A neutral v(Pb) center in triclinic PbSnSe2 (space group No. 2) (32-atom supercell) was studied in r2SCAN, where its theoretical maximum bandgap in the neighbourhood of the Fermi energy equals 0.317 eV and its theoretical E_gap (HOMO-LUMO) equals 0.000 eV. tetragonal Cu2ZnI4 (space group No. 111) was studied in DSH, where its theoretical maximum bandgap in the neighbourhood of the Fermi energy equals 3.765 eV and its theoretical E_gap (HOMO-LUMO) equals 3.765 eV. In the lab, Cu2ZnI4 (I-42m) shows a band gap of 3.1 eV (film, optical absorption). Within MS2, a neutral v(Sc) center (6-fold site) in monoclinic Sc3Al3N2O6 (space group No. 12) (28-atom supercell) (remark: doubtful: the moment doesn't fit the electron count, so bands are partly filled on this k-mesh) is found to have a net magnetic moment of the simulation cell (spin only) of 2.082 Bohr magnetons and a maximum spin magnetic moment on a single atom of 0.570 Bohr magnetons. tetragonal ruthenium monosulfide (RuS) (space group No. 129) was studied in optB88-vdW, where its DOS near E_F (about ±0.2 eV) equals 0.318 states/eV per atom and its average electron speed at the Fermi level equals 4.933 10⁵ m/s. Within r2SCAN, a Zn(Ga) center in cubic FeRhCoGa (space group No. 216) (1/8 substitution) is found to have a ΔE_sub of 0.6 eV. tetragonal Y2Pd4ZnSi3 (space group No. 115) was studied in r2SCAN, where its length of lattice vector a equals 4.157 angstrom and its unit-cell parameter c equals 10.02 angstrom. monoclinic Pb5Sn2Se2Te5 (space group No. 8) was studied in PBEsol, where its theoretical maximum bandgap in the neighbourhood of the Fermi energy equals 0.227 eV and its theoretical E_gap (HOMO-LUMO) equals 0.227 eV. Within r2SCAN, tetragonal WPt3Cu2 (space group No. 123) is found to have a length of lattice vector a of 2.784 angstrom, a unit-cell parameter c of 10.93 angstrom, a density of 17.58 g/cm^3, an average nearest-neighbour interatomic distance of 2.662 angstrom and a mean separation ⟨d⟩ between tungsten and its 12 closest neighbors of 2.754 angstrom.